Q: What does PET-OMAD-S (machine-learned potential) give for Al3PAs2 (P3m1, #156) (at p = 1.5 GPa)?
A: The volume is 22 Å³ per atom.

Task: estimate the PET-MAD-S 1.6 (machine-learned potential) result for SrCaNBr (P63mc).
Answer: shear modulus (Hill average) 35.30 GPa, Young's modulus (Hill average) 86.44 GPa, elastic constant C11 105.4 GPa, elastic constant C12 32.70 GPa, elastic constant C13 23.09 GPa and elastic constant C33 102.5 GPa

Task: estimate the HSE06 hybrid DFT result for monoclinic Nb6C5 (remark: without LO-TO splitting).
Answer: top optical phonon 721 cm⁻¹

Task: estimate the SCAN+rVV10 result for Sn2Te3 (R-3m, #166).
Answer: volume 32 Å³ per atom

Task: estimate the HSEsol result for ZnCd3O4 (Pmmm, #47).
Answer: volume 12 Å³ per atom

Task: estimate the r2SCAN meta-GGA result for Li2TlGaTe4 (I-4, #82) (uniaxial strain ∥ [001]: -2%).
Answer: lowest optical phonon at the zone centre (negative if imaginary) 41.08 cm⁻¹, mean electronic relative permittivity 7.665 and long-wavelength refractive index (mean over directions) 2.768

Task: estimate the SOGGA result for 3R-AgInO2 (+2% [11-20] uniaxial strain, lateral dimensions fixed).
Answer: energy relative to the unstrained cell 2.789 meV/atom and uniaxial stress, positive in tension 3.270 GPa

Task: estimate the HSE06 hybrid DFT result for Zn4SSe3 (Pmmm, #47).
Answer: theoretical band gap 0.0 eV

Task: estimate the HISS result for CaPdAu4 (F-43m, #216).
Answer: volume 19 Å³ per atom

Task: estimate the r2SCAN meta-GGA result for Cu (uniaxial strain ∥ [001]: -1%).
Answer: volume 11 Å³ per atom
As measured, unstrained Cu (Fm-3m) has a volume of 11.50 Å³/atom (diffraction).

Q: What does DFT (PBEsol) give for PdAuSn (I4mm, #107) (using the AgAuSn cell parameters)?
A: The mean distance to the nearest neighbour is 2.825 Å and the mean distance from the Pd site to its 10 nearest neighbours is 2.938 Å.

Task: estimate the MACE-MPA-0 (machine-learned potential) result for YP5 (P21/m) (-0.8% uniaxial strain along [010]).
Answer: lowest optical phonon at the zone centre (negative if imaginary) 88.63 cm⁻¹

Q: What does HSE06 hybrid DFT give for Sr4ZnIn (P4/mmm, #123)?
A: The lowest optical phonon at the zone centre (negative if imaginary) is 34.50 cm⁻¹.

Task: estimate the HISS result for Ba2AgCuP2 (P-6m2, #187) (remark: doubtful).
Answer: theoretical smallest direct gap 1.321 eV

Q: What does PBEsol+D3(BJ) give for BaSnN2 (I-42d)?
A: The mean electron mass is 0.29 electron masses.

Task: estimate the r2SCAN+SOC result for WRu3 (Pm-3m, #221).
Answer: volume 14 Å³ per atom